Calculated properties

MACE-MPA-0 (machine-learned potential) predicts that AuGaGeSe4 (I-4) has a Hill shear modulus of 15.44 GPa, a Young's modulus E in the Hill approximation of 40.07 GPa, an elastic stiffness constant C11 of 45.89 GPa, an elastic stiffness constant C12 of 23.88 GPa, an elastic stiffness constant C13 of 27.76 GPa and an elastic stiffness constant C33 of 46.61 GPa.
HSE06+BSE predicts that tetragonal carbon disulfide (P4₂/mnm) (at 1 gigapascals) has a ground-state direct-exciton binding energy of 2.012 eV and a spectral position of the lowest-energy bright exciton of 1.877 eV.
r²SCAN gives hexagonal Co₅Al (P6̄2m) (at 2 gigapascals) a DOS within ~0.2 eV of E_F of 0.661 states/eV per atom, a spin polarization around the Fermi energy of -57.02 % and a largest local spin magnetic moment μ_spin of 1.778 Bohr magnetons.
MACE-MPA-0 (machine-learned potential) predicts that cubic ZrRuCoAl (F4̄3m) has an enthalpy of formation of -0.59 eV atom⁻¹.
PBEsol predicts that monoclinic Ni₂CuAl₅ (P2) has a V/N of 13.2 A^3/atom.
Experimentally, CdTiO3 (R-3) has a band gap of 4.03 eV (film, 174.85 nm, UV-Vis transmission). HSE06 predicts that ilmenite cadmium titanate has a computed lowest direct band-gap energy E_dir of 4.780 eV.
r²SCAN predicts that trigonal praseodymium oxyselenide (P3̄m1) has a net spin moment of 0.80 Bohr magnetons per atom.
LDA predicts that tetragonal MoFe₂Pt₃ (P4/mmm) (ε_biax = -2.4% in the (001) plane) has a computed electronic band gap of 0.00 eV.